First-principles data

- La8Si5Sb (No. 82): r²SCAN calculated energy band gap 0.00 eV
- C7H11N3O2S (No. 2): HSE06 calculated energy band gap 4.31 eV
- GaRh2CaP (No. 107): HSE06 calculated energy band gap 0.00 eV
- C10H18CdN4O8 (No. 12): HSE06 calculated energy band gap 5.44 eV
- NiCePH2 (No. 194): HSE06 calculated energy band gap 0.00 eV
- RhBa6P (No. 148): r²SCAN calculated energy band gap 0.00 eV
- Ga3AgSc4 (No. 123): r²SCAN calculated energy band gap 0.00 eV
- TcTl2Cl6 (No. 225): HSE06 calculated energy band gap 2.75 eV
- Li3InP2O8 (No. 12): HSE06 calculated energy band gap 5.59 eV
- MnAg3O4 (No. 15): r2SCAN+U calculated energy band gap 0.37 eV
- Ni2YLa (No. 38): r²SCAN calculated energy band gap 0.00 eV
- CBTS (No. 152): HSE06 calculated energy band gap 1.60 eV [experimental value: band gap = 1.88 eV (UV-vis diffuse reflectance)]
- Ti2MnCaO6 (No. 105): HSE06 calculated energy band gap 2.56 eV
- CuRb3F7 (No. 127): HSE06 calculated energy band gap 0.57 eV
- IrSrO4 (No. 57): HSE06 calculated energy band gap 1.20 eV
- MnLi2N2 (No. 164): HSE06 calculated energy band gap 2.08 eV
- β-rubidium silanide: HSE06 calculated energy band gap 2.81 eV
- MoCdNa2F8 (No. 12): r2SCAN+U calculated energy band gap 2.05 eV
- KLiPu2O4 (Cmcm): HSE06 calculated energy band gap 2.27 eV
- PaHg2TlCl6 (No. 225): HSE06 calculated energy band gap 2.35 eV
- C20H13ClO2S (No. 2): HSE06 calculated energy band gap 3.36 eV
- N4H14S2O8 (No. 2): HSE06 calculated energy band gap 7.39 eV
- cesium hydrogen selenide (No. 11): HSE06 calculated energy band gap 3.41 eV
- ZnAgPd6 (No. 123): r²SCAN calculated energy band gap 0.00 eV
- chromium(III) fluoride (No. 167): GW (G₀W₀@r2SCAN) calculated energy band gap 5.90 eV
- MnRh5Ir2 (I4/mmm): HSE06 calculated energy band gap 0.00 eV
- perovskite YGaO3 (Pnma): HSE06 calculated energy band gap 5.82 eV
- ErTmO2Se (P21/m): r²SCAN (remark: 4f levels left out) calculated energy band gap 3.32 eV
- Sc2Rb3F9 (No. 167): HSE06 calculated energy band gap 9.13 eV
- C5H6N6 (No. 13): HSE06 calculated energy band gap 6.04 eV
- LiScW2O8 (C2/c): r²SCAN calculated energy band gap 3.83 eV
- TlAc2PaS6 (R3): HSE06 calculated energy band gap 2.43 eV